compound, space group, theory, calculated VBM–CBM gap [eV], experimental value
Ne63Tl, Fm-3m, HSE06, 0.00, -
Cu2BeGeTe4, I-4, HSE06, 0.66, -
Ca5Y3Mn3Ti5O24, P1, r²SCAN+U, 0.61, -
wurtzite ZnSe, -, HSE06, 2.52, band gap = 2.8 eV (wurtzite)
LaSeS5, P1, r²SCAN+rVV10, 0.65, -
tellurobismuthite (Bi2Te3), -, HSE06, 0.86, band gap = 0.13 eV (298 K)
BiGa15N16, Im-3m, r²SCANh, 0.00, -
Ga3V(NO2)4(NO3)16, C2, HSE06, 2.70, -
CaZn2N2, P-3m1, HSE06, 1.87, "band gap = 1.8 eV (trigonal P-3m1, powder, 300 K, diffuse reflectance)"
Ca5ZnO6, C2/m, HSE06, 5.13, -
Bi2In3S7, C2/m, HSE06 with spin-orbit coupling, 1.39, -
La2SiO4(CN2), P21/c, DD-r²SCANH with spin-orbit coupling, 6.62, -
ZnBe2Te3, Imm2, r²SCAN, 2.31, -
Sc2Ti2O7, C2/m, HSE06, 5.44, -
GaSi3C3N, Pm, DD-RSH-CAM with spin-orbit coupling, 3.87, -
Rb3NaW2O8, P-3m1, HSE06, 6.60, -